With optB86b-vdW, we obtain for orthorhombic InSn in Pmmn a computed band gap of 0.00 eV. In the lab, InSn (phase not stated) shows a band gap of 0 eV (a metal, no gap).

Calculations on RuIn2 in Fddd (at 3 GPa) with mBEEF yield a density of states within about 0.2 eV of the Fermi level of 0.116 states/eV per atom.

Calculations on monoclinic Ga2SeTe2 in Cc (-1.5% biaxial strain in the (010) plane, other dimensions held) with sX-LDA yield a computed band gap of 1.59 eV. As measured, unstrained Ga2SeTe2 (defect zincblende with ordered vacancy planes, F-43m) has a band gap of 1.22 eV (optical transmission and reflectance).

Calculations on La2CoNiSe6 in R-3 with AM05 yield a formation energy of -1.04 eV/atom.

With r²SCAN, we obtain for orthorhombic Cu2S3Si in Cmc2_1 a volume of 17.4 Å³/atom.

With r²SCAN, we obtain for tetragonal Ni4PdPt3 in I4/mmm a magnetic moment of 0.63 μB/atom.

Calculations on 2H-SiC in P63mc (+0.5% uniaxial strain along [11-20]) with PET-MAD-S 1.6 (machine-learned potential) yield an energy relative to the unstrained cell of 0.330 meV/atom and a uniaxial stress, positive in tension of 2.094 GPa.

Calculations on orthorhombic Au2S4SiZn in Pmn2_1 with HISS yield a computed band gap of 2.90 eV.

Calculations on orthorhombic Al2SSe2 in Imm2 with HLE17 yield an electron effective mass of 0.31 m_e.

Calculations on In3AlPAs3 in Pmm2 (at 2 GPa) with CAM-B3LYP yield a computed band gap of 3.47 eV.

Calculations on rhombohedral gallium mononitride in R3m (+0.8% biaxial strain in the (0001) plane) with r²SCAN yield a static dielectric constant of 10.1. Experiment gives unstrained GaN (wurtzite, P63mc) a static permittivity of 8.9 (298 K).

With r²SCAN, we obtain for tetragonal Cl4KRbRuS2 in I-4m2 (remark: without LO-TO splitting) a highest zone-center phonon of 461 cm-1.